* Ba2 O6 Ti1 Zr1 in Amm2: GLLB-SC (remark: doubtful) reciprocal of the direction-averaged inverse hole effective mass 1.639 m_0
* Eu4 Li1 Sb2 in I-42d: PBE+U total magnetic moment per atom 4.14 μB/atom
* Fe1 Ga2 Te4 in P-42m: SevenNet-0 (machine-learned potential) (remark: not the ground state) G_H 10.72 GPa, E_Hill 28.17 GPa, elastic stiffness constant C11 35.51 GPa, elastic stiffness constant C12 18.79 GPa, elastic stiffness constant C13 20.34 GPa, elastic stiffness constant C33 36.94 GPa
* As in Pm-3m: PBEsol+D3(BJ) cell volume per atom 18.8 A^3/atom; vs expt.: As (R-3m): volume = 21.52 Å³/atom (299 K, diffraction)
* As2 Mo1 V1 in P-6m2: MACE-MPA-0 (machine-learned potential) bulk modulus B 141 GPa
* cubic SrZrO3 in Pm-3m: GW (G0W0 from LDA) computed bandgap energy 5.18 eV
* Hf1 S4 Sn1 in R-3m: SevenNet-0 (machine-learned potential) cell volume per atom 21.1 A^3/atom
* As1 Cd2 I1 in P3m1, +1.5% shear strain between [0001] and [1-100]: revPBE+D3 total energy per atom referenced to zero strain 0.023 meV/atom, shear stress component 0.006 GPa
* H1 I1 V1 in P63/mmc, at 6 GPa: AM05 near-Fermi-level density of states (DOS, window half-width ≈ 0.2 eV) 1.057 states/eV per atom, DOS spin polarization near E_F 100 %, largest local spin magnetic moment μ_spin 2.674 μB
* HgZnSSe in Pmm2: DFT-PBE (remark: doubtful: the gap is so narrow that the bands may be crossed or inverted) computed E_g (direct) 0.041 eV
* Ga8P5Bi2Sb in R3m: PW91 formation enthalpy -0.18 eV per atom
* Ga10 Hf1 Mn2 Sr1 in Pmmm: DFT (LDA) lattice parameter along the a axis 4.135 Å, lattice parameter b 6.729 Å, lattice parameter c 8.296 Å, density 7.721 g/cm³, average nearest-neighbour interatomic distance 2.546 Å, minimum first-shell coordination distance d_min of Mn 2.409 Å
* B7 In1 P8 in Imm2: PBE+D3(BJ) cell volume per atom 16.8 A^3/atom
* Pt2 Si3 V1 in Pmc21, +2.4% biaxial strain in the (001) plane, other dimensions held: TPSS computed bandgap energy 0.00 eV
* wurtzite InAs: DFT (LDA) minimum optical phonon frequency ω_min at the Γ point (imaginary modes negative) 38.85 1/cm
* Hf1 N3 Ta1 Ti1 in P3m1: DFT (r2SCAN) near-Fermi-level density of states (DOS, window half-width ≈ 0.4 eV) 0.383 states/eV per atom